Computed values

TlBiSeTe [R3m] by HSE06 → theoretical max. energy gap near EF 0.594 eV, theoretical energy of the lowest unoccupied state relative to the highest occupied state 0.594 eV
MgP₂SnS₆, Hg at the P position in a sheet, 1 in 6 by PBEsol → theoretical max. energy gap near EF 1.225 eV, theoretical energy of the lowest unoccupied state relative to the highest occupied state 0.000 eV
Y2InGaAl2N6 [P1], Ti substituting for Y (site 1 of 2), 25% Ti by r2SCAN+D3(BJ)-ATM → theoretical max. energy gap near EF 2.354 eV, theoretical energy of the lowest unoccupied state relative to the highest occupied state 0.000 eV
GeSi₁₁ [Cm], neutral Ge antisite on the Si site (site 7 of 11), 36-atom cell by PBE → theoretical max. energy gap near EF 0.595 eV, theoretical energy of the lowest unoccupied state relative to the highest occupied state 0.595 eV
InGa₂Al₃As₆ [Pm], Pb at the Ga position (site 1 of 2), 1 in 4 by HSE06 → theoretical max. energy gap near EF 0.312 eV, theoretical energy of the lowest unoccupied state relative to the highest occupied state 0.000 eV
gallium phosphide, neutral P antisite on the Ga site, 32-atom cell by HSE06@PBE → theoretical max. energy gap near EF 0.958 eV, theoretical energy of the lowest unoccupied state relative to the highest occupied state 0.528 eV; vs observed: undoped GaP (F-43m): band gap = 2.26 eV (300 K)
HfSSe [P-3m1] by HSE06@PBE → theoretical max. energy gap near EF 0.946 eV, theoretical energy of the lowest unoccupied state relative to the highest occupied state 0.946 eV
CdZn₂O₃ [P3m1], neutral Cd vacancy (site 2 of 2), 36-atom cell by PBE (remark: doubtful: the moment doesn't fit the electron count, so bands are partly filled on this k-mesh) → theoretical max. energy gap near EF 0.253 eV, theoretical energy of the lowest unoccupied state relative to the highest occupied state 0.000 eV